First-principles data

TiCoBi in F-43m / r2SCANh / theoretical minimum direct energy gap: 2.355 eV
Al7CuRu8 in I4/mmm, +0.5% biaxial strain in the (001) plane / r2SCAN / volume: 13.3 Å³ per atom
MgZnSe2 in P3m1 / PBEsol / lowest optical phonon frequency at Γ (imaginary shown as negative): 49.42 cm-1 / one-third of the trace of the high-frequency dielectric tensor: 5.977
Pd8In2Se in P4/mmm, +2.25% shear strain between [100] and [001] / SevenNet-l3i5 (machine-learned potential) / E_strain: 1.251 meV/atom / tangential stress: 1.063 GPa
D019 SnTi3 in P6_3/mmc / PBEsol / unit cell dimension a: 5.835 Å / unit-cell edge length c: 4.699 Å / density: 6.288 g/cm³ / mean NN distance: 2.880 Å / shortest bond length from Ti to its first coordination sphere: 2.871 Å / maximum first-shell bond length around titanium: 2.964 Å; vs experimental value: a = 5.9 Å (Ni3Sn type), density = 6 g/cm³
Ga2PAs in P3m1, +4.5% shear strain between [11-20] and [1-100] / PBEsol (remark: without LO-TO splitting) / ω_max(Γ): 350 cm-1
Sn in P4/nmm, +2% uniaxial strain along [001] / LDA (remark: doubtful: it relaxed to a cell whose proportions differ from the given one's by over 8%) / N(E) within ~0.4 eV of EF: 0.560 states/eV per atom / E_strain: -2.261 meV/atom / longitudinal stress in uniaxial tension (+) or compression (−): 2.271 GPa
ZrGeSi2O8 in C2 / PW91 / electron effective mass: 0.71 m₀
AlAs / PBE+D3(BJ) / incompressibility: 72 GPa; vs experimental value: bulk modulus = 74 GPa (X-ray diffraction in a diamond anvil cell)
PbSi7C8 in Pm / r2SCAN (remark: without LO-TO splitting) / ω_max(Γ): 945 cm-1
2H β-GaSe / LDA / hole effective mass (harmonic mean over directions): 0.195 m₀; vs experimental value: hole mass = 0.2 m_e (hexagonal, along c)
PtPd2Fe in Pmmm, -1.6% uniaxial strain along [010] / PBEsol / magnetization M: 0.99 μ_B/atom
Mo3C2 in P6_3/mmc / PET-MAD-S 1.6 (machine-learned potential) / formation energy per atom: 0.13 eV atom⁻¹; vs experimental value: Mo3C2 (phase not stated): formation enthalpy = -64 kJ/mol
thiospinel Ni2FeS4, -1.5% biaxial strain in the (110) plane / PET-MAD-S 1.6 (machine-learned potential) / E_strain: 4.727 meV/atom / average of the two in-plane principal stresses (tension taken as positive): -3.551 GPa
ReMo2S3Se3, isolated sheet, +0.75% biaxial strain in its plane / PBEsol / E_strain: 0.144 meV/atom / mean in-plane 2D stress (positive = tensile): 0.524 N/m
AlBiO3 in R3m, -2.4% biaxial strain in the (0001) plane / revTPSS / volume: 10.6 Å³ per atom